Simulation summary

FePt₃ (R3̄m), on the lattice of MoPt3 by DFT-PBEsol -> calculated VBM–CBM gap 0.00 eV
CoGaMnRu (R3m) by DFT (r2SCAN) (remark: doubtful) -> calculated VBM–CBM gap 0.00 eV
Br₂C₄F₆Te (C2/c), on the lattice of C4Cl2F6Te by SG4 -> calculated VBM–CBM gap 2.46 eV
Hg₂S₇Zn₅ (I4̄m2), -1% biaxial strain in the (001) plane by DD-PBE0 -> calculated VBM–CBM gap 1.75 eV
B₂CoO₆Pb (R3̄) by hybrid DFT (HSE06) -> calculated VBM–CBM gap 1.91 eV
Al₂BaGa₂O₇ (R32) by hybrid DFT (HSE06) -> calculated VBM–CBM gap 4.42 eV
barium orthovanadate (R3̄m) by hybrid DFT (HSE06) -> calculated VBM–CBM gap 5.47 eV; vs experiment: band gap 3.8 eV (powder, diffuse reflectance)
Al₆HfTiTl₄ (Fmm2) by hybrid DFT (HSE06) -> calculated VBM–CBM gap 0.00 eV
Cu₅Ir (R32), -1.5% biaxial strain in the (10-10) plane by hybrid DFT (HSE06) -> calculated VBM–CBM gap 0.00 eV
InLiO₂ (P6₃/mmc), on the lattice of YLiO2 by hybrid DFT (HSE06) -> calculated VBM–CBM gap 2.77 eV; vs experiment: InLiO2 (I41/amd): optical gap 4.0 eV (from a Tauc plot, at an unstated temperature, by diffuse reflectance, on a powder)
AgGaO₄Zn₂ (I4̄2m) by hybrid DFT (HSE06) -> calculated VBM–CBM gap 1.62 eV
Y2ScAlN4 (I-4m2) by hybrid DFT (HSE06) -> calculated VBM–CBM gap 1.47 eV
CuF₆Rb₂Rh (Fm3̄m) by BLYP -> calculated VBM–CBM gap 0.94 eV
Cu₅Ta (P4/mmm) by hybrid DFT (HSE06) -> calculated VBM–CBM gap 0.00 eV
S₃SeSi₂ (P1̄), P-1 order with 0% unlike pairs by RS-DDH -> calculated VBM–CBM gap 4.38 eV
C₃H₂₀Cl₂N₂O₅Pt (P1̄), at 2 GPa by GW (G0W0@r2SCAN) -> calculated VBM–CBM gap 4.67 eV